DFT results

PBEsol run on SnGe2Si9 (Cm) (remark: doubtful) finished: static dielectric constant = 14.6
PBEsol run on GaAlN2 (R-3m) finished: static dielectric constant = 30.1
PBE run on AlB3N4 (P-43m) finished: static dielectric constant = 8.8
PBEsol run on SnGeO4 (Cmmm) (remark: doubtful) finished: static dielectric constant = 13.6
PBEsol run on In2Al3GaN6 (P1) finished: static dielectric constant = 10.6
PBEsol run on ZnCdTe2 (Pm) (remark: doubtful) finished: static dielectric constant = 12.1
PBEsol run on In2Hf2O7 (C2/m) finished: static dielectric constant = 11.5
PBEsol run on Mg2PCl (P-6m2) (remark: doubtful) finished: static dielectric constant = 10.4
PBEsol run on sodium aluminate (P41212) finished: static dielectric constant = 6.3
PBEsol run on Al4As3P (P-43m) (remark: doubtful) finished: static dielectric constant = 11.3
PBE run on K2AuBi (Cmcm) (remark: doubtful) finished: static dielectric constant = 16.9
PBE run on HfZrO4 (Pban) finished: static dielectric constant = 158.9 [expt.: Hf0.5Zr0.5O2 (ferroelectric orthorhombic, Pca21): static permittivity 40 (film, 10 nm, C-V measurement)]
PBEsol run on AlBP2 (P-4m2) (remark: doubtful) finished: static dielectric constant = 11.4
PBE run on ScInO3 (R3c) finished: static dielectric constant = 17.7
PBEsol run on Na6S5O (P31m) (remark: doubtful) finished: static dielectric constant = 8.7
PBEsol run on B3 aluminum phosphide finished: static dielectric constant = 10.5 [expt.: static permittivity 9.8 (compilation)]